Computed values

Calculations on a two-dimensional (2D) nanosheet of SeTeV with PBE yield a CBM depth below vacuum of 5.04 eV. With PBE, we obtain for GaO3Sc [R3c] (-1.6% uniaxial strain along [11-20]) a lattice parameter a of 5.237 Å, a c-axis lattice parameter of 14.02 Å, a D_calc of 4.926 g/cm³, a nearest-neighbor distance averaged over all atoms of 1.972 Å, a shortest bond length from O to its first coordination sphere of 1.943 Å and a d_max from O to its first coordination shell of 2.198 Å. With SCAN, we obtain for A15 Nb3Si [Pm-3n] (remark: doubtful: it includes the strain energy of another functional's geometry) an E_f of -0.38 eV atom⁻¹. Calculations on CrMnP2 [P-3m1] (on the lattice of CrMnAs2) with r²SCAN yield an electronic density of states near the Fermi level (within about 0.2 eV) of 0.424 states/eV per atom, an average Fermi velocity of 4.923 10⁵ m/s, a spin polarization ratio near the Fermi energy of 25.78 % and a max. atomic spin moment ms of 3.668 μ_B. Calculations on PbZrO3 (PZO) [Amm2] (+2% biaxial strain in the (001) plane, other dimensions held) with PBE yield a strain energy of 10.61 meV atom⁻¹ and an average in-plane stress (σxx + σyy)/2 (tensile > 0) of 5.775 GPa. With LDA, we obtain for BrNOs [P-6m2] a cell volume per atom of 14.1 Å³/atom. With PET-MAD-S 1.6 (machine-learned potential), we obtain for Br2Cs2F4Zr [P4/mmm] (+2% uniaxial strain along [001], other dimensions held) a strain energy of 0.630 meV atom⁻¹ and an applied uniaxial stress (σ > 0 for tension) of 0.396 GPa. Calculations on CoNiSi6W [P3m1] with vdW-DF yield an electronic density of states near the Fermi level (within about 0.2 eV) of 0.284 states/eV per atom. Calculations on brucite-type CdH2O2 (-1% uniaxial strain along [0001]) with LDA yield an orientationally averaged electronic relative permittivity εr,∞ of 3.730, a mean long-wavelength refractive index of 1.931, a linear birefringence (e-ray index minus o-ray index) of -0.231 and a softest optical mode frequency at q = 0 (negative if unstable) of 256.0 cm-1. Experiment gives unstrained CdH2O2 (P-3m1) a refractive index of 1.7 (at 589 nm, along c). With PBEsol, we obtain for NaSr2SiI [P4mm] (+6.75% shear strain between [100] and [001]) a nearest-neighbor distance averaged over all atoms of 3.018 Å, a shortest bond length from Sr to its first coordination sphere of 3.058 Å and a d_max from Sr to its first coordination shell of 3.437 Å. Calculations on Ta2O5 (tantala) [Pmmn] (-1% biaxial strain in the (001) plane) with HSE06@PBE yield a theoretical bandgap energy of 4.21 eV. In the lab, unstrained Ta2O5 (Amm2) shows a band gap of 4.0 eV (powder, diffuse reflectance). Calculations on Ca2NbO6Ti [P4/mmm] with MACE-MPA-0 (machine-learned potential) yield a cell volume per atom of 12.5 Å³/atom.